formula, symmetry, system, expt., method, remark, result
MnCr2O4, F-43m, "Sn substitutional on Cr (SnCr), sublattice concentration 1/8", -, GGA-PBEsol, -, length of lattice vector a 8.437 Å; average of the 6 shortest interatomic distances from the doping site 2.099 Å; relative change in volume per atom 2.758 %
ordered CdS0.8Se0.2, Cm, -, -, GGA-PBEsol, -, length of lattice vector a 13.81 Å; lattice constant b 4.163 Å; c lattice constant 10.20 Å
ε-FeSi, -, "P substitutional on Si (PSi), x_P = 12.5%", -, GGA-PBEsol, -, length of lattice vector a 4.417 Å; average of the 13 shortest interatomic distances from the doping site 2.536 Å; relative change in volume per atom -0.402 %
ordered In0.25Ga0.25Al0.5N, Pmm2, -, -, GGA-PBEsol, -, length of lattice vector a 3.215 Å; lattice constant b 6.469 Å; c lattice constant 4.541 Å
Zn2SnGeO6, R3, "F substituting for O (4-fold site), 1 in 24", -, GGA-PBE, -, length of lattice vector a 5.261 Å; c lattice constant 13.89 Å; average of the 4 shortest interatomic distances from the doping site 2.267 Å; relative change in volume per atom 2.179 %
TaW3C4, Pmm2, "B substitutional on C (BC) (next to 2 Ta and 4 W), sublattice concentration 1/16", -, GGA-PBEsol, -, length of lattice vector a 2.931 Å; lattice constant b 5.700 Å; c lattice constant 5.083 Å; average of the 6 shortest interatomic distances from the doping site 2.233 Å; relative change in volume per atom 0.591 %
Fe2Co4InSb, R-3m, "Sn substituting for In, 1 in 4", -, GGA-PBE, -, length of lattice vector a 4.245 Å; c lattice constant 20.75 Å; average of the 14 shortest interatomic distances from the doping site 2.764 Å; relative change in volume per atom 0.018 %
NbIrGe, Pnma, -, "a = 6.455, b = 3.892, c = 7.411 Å (diffraction, on the paper's own axes)", GGA-PBE, -, length of lattice vector a 6.502 Å; lattice constant b 3.923 Å; c lattice constant 7.460 Å; mass density 12.49 g/cm³; average nearest-neighbor distance ⟨dNN⟩ 2.550 Å; shortest interatomic distance 2.469 Å
TiSe, Pnma, "Sn substitutional on Ti (SnTi), x_Sn = 12.5%", -, GGA-PBEsol, -, length of lattice vector a 6.610 Å; lattice constant b 3.436 Å; c lattice constant 6.263 Å; average of the 8 shortest interatomic distances from the doping site 2.857 Å; relative change in volume per atom 5.618 %
ordered Cd0.25Zn0.75Se0.5Te0.5, Pm, "P substitutional on Se (PSe) (next to 1 Cd and 3 Zn), sublattice concentration 1/8", -, r²SCAN, -, length of lattice vector a 6.018 Å; lattice constant b 4.175 Å; c lattice constant 8.483 Å; average of the 4 shortest interatomic distances from the doping site 2.358 Å; relative change in volume per atom -1.165 %
SnSeTe, P3m1, -, -, GGA-PBEsol, -, length of lattice vector a 4.106 Å; c lattice constant 5.529 Å; mass density 6.693 g/cm³; average nearest-neighbor distance ⟨dNN⟩ 2.883 Å; shortest interatomic distance 2.844 Å
Pt5SSe5Te4, Cm, -, -, PBE+D3(BJ), -, "length of lattice vector a 33.45 Å; lattice constant b 3.873 Å; c lattice constant 4.938 Å; ∠(a, c) of the conventional cell 90.19 °"
PtNiGeSi, Pmc21, -, -, GGA-PBEsol, -, length of lattice vector a 3.508 Å; lattice constant b 5.897 Å; c lattice constant 5.411 Å; mass density 10.52 g/cm³; average nearest-neighbor distance ⟨dNN⟩ 2.339 Å; shortest interatomic distance 2.328 Å
ordered AlAs0.5Sb0.5, Pmn21, "P substitutional on As (PAs), sublattice concentration 1/8", -, GGA-PBEsol, -, length of lattice vector a 4.177 Å; lattice constant b 8.372 Å; c lattice constant 5.891 Å; average of the 4 shortest interatomic distances from the doping site 2.410 Å; relative change in volume per atom -0.729 %
SnGeSiN4, Pm, -, -, r²SCAN, -, length of lattice vector a 8.132 Å; lattice constant b 3.120 Å; c lattice constant 8.201 Å
rhombohedral graphite (C), R-3m, -, "a = 2.456 Å (3R graphite, X-ray powder diffraction); C (graphite, P63/mmc): density 2.25 g/cm³ (fibre)", rVV10, -, length of lattice vector a 2.470 Å; mass density 2.247 g/cm³; average nearest-neighbor distance ⟨dNN⟩ 1.426 Å; average spacing between neighboring layers 3.360 Å
BiSbTe2, P3m1, -, -, PBE+D3(BJ), -, length of lattice vector a 4.296 Å; c lattice constant 24.68 Å
Zn2CdSb2P4, P-42m, -, -, GGA-PBE, -, length of lattice vector a 6.008 Å; c lattice constant 6.236 Å
TiPdSi2, Pmc21, -, -, GGA-PBE, -, length of lattice vector a 3.735 Å; lattice constant b 4.803 Å; c lattice constant 6.686 Å; mass density 5.828 g/cm³; average nearest-neighbor distance ⟨dNN⟩ 2.465 Å; shortest interatomic distance 2.459 Å
NaCl-type LiBr, -, -, "a = 5.5 Å (rock-salt, powder X-ray diffraction)", GGA-PBEsol, -, length of lattice vector a 5.410 Å
ScBiSSeTe, -, 2D slab, -, DFT-LDA, -, length of lattice vector a 3.929 Å; lattice constant b 6.937 Å; thickness between the outermost atoms 6.697 Å
CaCuP, P63/mmc, "Si substituting for P, 1 in 8", -, r²SCAN, -, length of lattice vector a 4.009 Å; c lattice constant 8.014 Å; average of the 3 shortest interatomic distances from the doping site 2.322 Å; relative change in volume per atom 1.196 %
ordered CdSe0.2Te0.8, Cm, "Mn substitutional on Cd (MnCd) (site 1 of 5), sublattice concentration 1/15", -, GGA-PBEsol, -, length of lattice vector a 7.843 Å; lattice constant b 4.528 Å; c lattice constant 18.62 Å; average of the 4 shortest interatomic distances from the doping site 2.615 Å; relative change in volume per atom -1.015 %
Mn2NF, R-3m, "Cl substitutional on F (ClF), sublattice concentration 1/7", -, GGA-PBE, not the ground state, length of lattice vector a 3.095 Å; c lattice constant 16.45 Å; average of the 6 shortest interatomic distances from the doping site 2.682 Å; relative change in volume per atom 6.814 %